Simulation summary

formula, space group, system, functional, remark, result, experiment
Li2 Rh4 Sc1 V1, No. 166, -, PBE, -, ρ 7.739 g cm⁻³; ⟨dNN⟩ 2.545 Å; lattice parameter a 4.290 Å; lattice parameter c 21.06 Å; average V-site bond length (8 nearest neighbors) 2.575 Å, -
Cu2O, Pn-3m, at 6 GPa, HSE06, -, theoretical lowest direct bandgap 2.184 eV, "Cu2O (cuprite, Pn-3m) at ambient pressure: band gap 2.06 eV"
GaAl4P5, Imm2, -, PBE+D2, doubtful, average electron effective mass 0.34 m_0, -
HfWN2, P-6m2, "+4.5% biaxial strain in the (0001) plane, other dimensions held", LAK, -, theoretical Eg 0.00 eV, -
Ca3 La1 Si8, No. 115, -, revTPSS, doubtful: it includes the strain energy of another functional's geometry, ΔEf -0.51 eV per atom, -
Ge2 Sc2 Te5, No. 164, +1.2% biaxial strain in the (0001) plane, rev-vdW-DF2, -, lattice parameter a 4.219 Å; lattice parameter c 16.91 Å; ρ 5.560 g cm⁻³; ⟨dNN⟩ 2.928 Å; min. Te–1NN distance 2.852 Å; longest Te bond length in the first coordination shell 3.078 Å, -
C5 Ge3 Si6 Zr2, No. 156, -, rev-vdW-DF2, -, density of electronic states g(E) within roughly 0.4 eV on either side of the Fermi level 0.246 states/eV per atom, -
Fe1 Ir3 Sn4, No. 146, +1.6% biaxial strain in the (0001) plane, RPBE, not the ground state, density of states at the Fermi energy 0.607 states/eV per atom; spin polarisation near the Fermi level -55.44 %; largest local magnetic moment (spin contribution) 1.930 μB, -
C7 Ge1 Si8, No. 156, at 4 GPa, LDA (VWN), -, density of electronic states g(E) within roughly 0.4 eV on either side of the Fermi level 0.111 states/eV per atom, -
Ni4TiAl3, Im-3m, on the lattice of Ni4Al3Sn, PBEsol, -, density of electronic states g(E) within roughly 0.2 eV on either side of the Fermi level 0.632 states/eV per atom; Hill-averaged shear modulus GH 68.58 GPa; Young's modulus E in the Hill approximation 177.5 GPa; elastic stiffness c11 195.5 GPa; elastic stiffness c12 117.7 GPa; elastic stiffness c44 100.2 GPa, -
Pb2ZrTiO6, P4/mmm, -, LDA, -, lattice parameter a 4.024 Å; lattice parameter c 7.964 Å; ρ 8.364 g cm⁻³; ⟨dNN⟩ 2.124 Å, -
ordered Al1.5Ga0.5O3, No. 8, -3% biaxial strain in the (010) plane, r2SCAN, -, strain energy Es 24.76 meV per atom; mean in-plane stress σ∥ (positive = tensile) -14.01 GPa, -
C3 Ge1 Si4, No. 215, "-3% biaxial strain in the (110) plane, other dimensions held", SevenNet-0 (machine-learned potential), -, strain energy Es 25.98 meV per atom; mean in-plane stress σ∥ (positive = tensile) -11.41 GPa, -
Fe1 Pd1, No. 221, -, r2SCAN, not the ground state, net spin moment 1.78 μB per atom, "Fe0.5Pd0.5 (alloy, Fm-3m): saturation moment per atom 1.586 μB"
InS, -, "sheet, +0.5% biaxial strain in its plane", LDA, -, average electron effective mass 0.37 m_0, -
Al1 As1, -, -, LDA, -, ΔEf -0.47 eV per atom, "formation enthalpy -116.3 kJ/mol (zincblende, 300 K)"
antiferrodistortive SrTiO3, -, -3% biaxial strain in the (001) plane, rigid-ion Morse (force field), doubtful, strain energy Es 19.26 meV per atom; mean in-plane stress σ∥ (positive = tensile) -8.966 GPa, -
Na2V3S6Te, P-62m, +3.38% shear strain between [0001] and [1-100], LDA, -, density of electronic states g(E) within roughly 0.4 eV on either side of the Fermi level 0.388 states/eV per atom; strain energy Es 0.643 meV per atom; shearing stress (τ) 0.348 GPa, -
Ag1 Au7, No. 225, -, PBE, -, bulk modulus 134 GPa, -
TaPbSe2, P-6m2, -2% uniaxial strain along [11-20], r2SCAN, -, lowest ω_opt(Γ) (< 0 if imaginary) 21.79 cm-1, -
Ga1 In1 O5 Sn1, No. 10, -1.5% biaxial strain in the (001) plane, PET-MAD-S 1.6 (machine-learned potential), -, strain energy Es 4.891 meV per atom; mean in-plane stress σ∥ (positive = tensile) -4.051 GPa, -
Te-I, -, +0.75% biaxial strain in the (0001) plane, PBE+D3(BJ), -, lowest ω_opt(Γ) (< 0 if imaginary) 82.87 cm-1, -
Co1 Mn2 Pd1, No. 123, +1% uniaxial strain along [001], PBEsol, -, theoretical Eg 0.00 eV, -
rocksalt PbSe, -, -, PBE, without LO-TO splitting, ω_max(Γ) 33 cm-1, "zone-centre TO phonon 44 cm⁻¹ (NaCl type, 77 K)"